Computed values

At the PET-MAD-S 1.6 (machine-learned potential) level, K₃RhClF₅ (Cm, no. 8) shows a lowest optical-branch frequency at the BZ center (negative for an imaginary mode) of -44.51 cm^-1.

At the PET-OMat-S (machine-learned potential) level, Hf₂MnIn (P4/mmm, no. 123) shows a heat of formation of -0.19 eV per atom.

According to PBEsol, HfFeGe (P63/mmc) has a heat of formation of -0.48 eV per atom.

According to HISS, C₂H₆S₂ (P2₁2₁2₁, no. 19) (shear strain of +1.5% between the [100] and [010] directions) has an electron effective mass m* of 1.38 mₑ.

At the LDA level, H₂Ca₂O₃ (P3̄m1, no. 164) (uniaxial [112̄0] strain of +1.6%) (remark: doubtful) shows a hole effective mass m_h* harmonically averaged over directions of 1.383 mₑ.

At the PET-OMat-S (machine-learned potential) level, La5Cd2Sn (I4/mcm) (-1.2% biaxial strain in the (001) plane) shows a mean atomic volume of 32.2 Å^3/atom.

According to MACE-MPA-0 (machine-learned potential), In₂Ga₂GeO₈ (C2/m, no. 12) has a mean atomic volume of 13.0 Å^3/atom.

At the rSCAN level, AuAgPd₂In₂ (P3m1, no. 156) shows a N(E) within ~0.2 eV of E_F of 0.364 states/eV per atom.

According to LDA, L12 ScIr₃ (Pm3̄m, no. 221) has a c44 of 194.7 GPa, a ν_VRH of 0.297, a longitudinal wave speed c_L in a polycrystal of 5.137 km s⁻¹, a shear sound speed (polycrystalline) of 2.760 km s⁻¹ and a Debye temperature Θ_D from the average sound velocity of 376.3 K.

According to HSE06, titanium carbide (P6̄m2, no. 187) has a N(E) within ~0.2 eV of E_F of 0.112 states/eV per atom.

At the PBEsol level, Co₃RuNi₄Si₄ (P1̄, no. 2) shows a mean atomic volume of 10.8 Å^3/atom.

At the PBEsol level, MnIrCoSn (F4̄3m, no. 216) (remark: without LO-TO splitting) shows an ω_max(Γ) of 217 cm^-1.

According to revTPSS, Ga₂BN₃ (Imm2, no. 44) has a hole effective mass m_h* harmonically averaged over directions of 0.452 mₑ.

According to PBEsol+SOC, GdBi₂O₄Cl (P4/mmm, no. 123) (-3% (001) biaxial strain) has a calculated band gap of 0.92 eV. Measurements on unstrained GdBi2O4Cl (P4/mmm) find a band gap of 2.34 eV (powder, diffuse reflectance).

According to MACE-MPA-0 (machine-learned potential), Pd₆AuAl₂ (Fmmm, no. 69) has a mean atomic volume of 15.3 Å^3/atom.

At the r2SCAN level, bismuth tungstate (Aea2, no. 41) (-1% (100) biaxial strain) shows a mean atomic volume of 13.7 Å^3/atom. In experiments on unstrained Bi2WO6 (Pca21), the volume is 13.55 Å³/atom (diffraction).